DFT results

CdZn3Se4 (space group Pm) (on the lattice of MgZn3Se4) was studied in DFT-PBEsol, where its lowest zone-centre optic mode frequency (negative when imaginary) equals 35.27 cm-1.
Mn3GaN (space group P4/mmm) was studied in HSE12s (remark: not the ground state), where its calculated band gap Eg equals 0.00 eV.
Ti2Ag4Ni2B (space group I4/mmm) was studied in DFT-PBEsol, where its average DOS within approximately ±0.2 eV of the Fermi level equals 1.139 states/eV per atom, its spin polarisation near the Fermi level equals 39.70 % and its maximum site-projected spin moment equals 1.114 μ_B.
Within HSEsol, ZrMoZn4 (space group F-43m) (+1% biaxial strain parallel to (111)) is found to have a calculated band gap Eg of 0.00 eV.
Within optB88-vdW, NbSiBi (space group P4/nmm) is found to have a ΔHf of -0.06 eV atom⁻¹.
Within BEEF-vdW, MgFePt2 (space group P4/mmm) is found to have an average DOS within approximately ±0.4 eV of the Fermi level of 0.600 states/eV per atom, a spin polarisation near the Fermi level of -54.81 % and a maximum site-projected spin moment of 3.090 μ_B.
RbClF (space group I4/mmm) was studied in DFT-HSE06, where its calculated band gap Eg equals 4.57 eV.
CaY2Cu2Au (space group I4mm) was studied in DFT-HSE06, where its average DOS within approximately ±0.4 eV of the Fermi level equals 0.529 states/eV per atom.
Within DFT-HSE06, NaYAs2O7 (space group C2) is found to have a calculated band gap Eg of 5.79 eV.
NbIrAgPt (space group Pmmm) (keeping the NbIrRhPt lattice) was studied in vdW-DF3-opt2, where its calculated band gap Eg equals 0.00 eV.
heazlewoodite-type Ni3Se2 was studied in DFT-r2SCAN, where its D_calc equals 7.463 g/cm^3, its mean distance to the closest neighbouring atom equals 2.358 angstrom, its lattice constant a equals 5.978 angstrom, its lattice parameter c equals 7.203 angstrom and its average distance from the Ni site to its 8 nearest neighbors equals 2.463 angstrom. Measurements on Ni3Se2 (R32) find a density of 7.2 g/cm³ (rhombohedral, pycnometer) and a = 6.028, c = 7.249 Å (single crystal, single-crystal X-ray diffraction).
Within HSE12s, SiH3I (space group Pmn2_1) is found to have a calculated minimum direct band gap of 4.806 eV.
Within DFT-r2SCAN, PtSi (space group C2/m) is found to have an average DOS within approximately ±0.2 eV of the Fermi level of 0.277 states/eV per atom, a Fermi-surface average of vF of 11.16 10⁵ m/s, a directionally averaged bare plasma frequency of 7.758 eV and a ρ0λ averaged over transport directions of 9.667 10⁻¹⁶ Ω m². As measured, PtSi (Pnma) has a plasma energy of 3.69 eV (film, IR ellipsometry).
SrMgIn2 (space group Fm-3m) was studied in DFT-r2SCAN (remark: without LO-TO splitting), where its highest Γ-point phonon frequency equals 147 cm-1.
Ru2PtNi (space group Cmmm) (+0.8% biaxial strain parallel to (100)) was studied in DFT-HSE06, where its calculated band gap Eg equals 0.00 eV.
Cs2BaH4 (space group I4/mmm) was studied in DFT-PBEsol, where its electron band mass equals 0.71 mₑ.
Within r²SCAN+rVV10, MnP-type RuP is found to have an average DOS within approximately ±0.2 eV of the Fermi level of 0.514 states/eV per atom.
Within DFT-HSE06, Ag6AsPS8 (space group Pm) (-2.4% uniaxial deformation along [100], cell otherwise fixed) is found to have a lowest zone-centre optic mode frequency (negative when imaginary) of 25.97 cm-1.
Within SCAN, CSi2 (space group I4_1/amd) is found to have an atomic volume of 13.0 Å³/atom.
Within DFT-r2SCAN, Na3Bi2SbTe6 (space group C2/m) is found to have an electron band mass of 0.16 mₑ.
Within DFT-r2SCAN, pyrite-type SiN2 (+2% uniaxial deformation along [111]) is found to have a calculated minimum direct band gap of 6.113 eV.
SnPbGe2Te6 (space group P312) was studied in vdW-DF3-opt2, where its average DOS within approximately ±0.4 eV of the Fermi level equals 0.411 states/eV per atom.
Within DFT (LDA), RbLaS2 (space group R-3m) (remark: without LO-TO splitting) is found to have a highest Γ-point phonon frequency of 246 cm-1.
Within DFT-PBEsol, TiRu2CN2 (space group P-3m1) is found to have a calculated band gap Eg of 0.00 eV.
Within DFT-PBEsol, InCu (space group P63/mmc) (at 10 GPa) is found to have an atomic volume of 16.7 Å³/atom.
Within DFT-PBEsol, Ta3NbNi2 (space group Amm2) is found to have an atomic volume of 15.1 Å³/atom.
LiZrCu4 (space group F-43m) was studied in DFT-r2SCAN, where its average DOS within approximately ±0.2 eV of the Fermi level equals 0.553 states/eV per atom.
Within DFT-PBEsol, SnGe7Si4 (space group P3m1) is found to have a C44 of 38.12 GPa, a Poisson's ratio νH in the Hill approximation of 0.240, a Vickers hardness (empirical model) of 6.792 GPa, a longitudinal acoustic velocity (polycrystalline average) of 5.400 km/s, a transverse acoustic velocity vT in polycrystalline form of 3.156 km/s and a θD from elastic constants of 368.2 K.
Within DFT-HSE06, LuNi2B2C (space group I4/mmm) (+1.5% uniaxial deformation along [001]) is found to have a calculated band gap Eg of 0.00 eV. In experiments on unstrained LuNi2B2C (I4/mmm), the band gap is 0 eV (a metal, no gap).
Cs3RbTe2 (space group P-4m2) (-1.5% biaxial strain parallel to (001)) was studied in r²SCAN+D3(BJ) (remark: without LO-TO splitting), where its highest Γ-point phonon frequency equals 85 cm-1.
Within mBEEF, Zr2HfN (space group Immm) is found to have a ΔHf of -0.98 eV atom⁻¹.
Within DFT-PBEsol, WMoRu3Rh3 (space group Amm2) is found to have an average DOS within approximately ±0.2 eV of the Fermi level of 0.615 states/eV per atom, a Voigt–Reuss–Hill shear modulus of 186.7 GPa, an E_VRH of 470.2 GPa, a Poisson's ratio νH in the Hill approximation of 0.260, a longitudinal acoustic velocity (polycrystalline average) of 6.547 km/s and a transverse acoustic velocity vT in polycrystalline form of 3.730 km/s.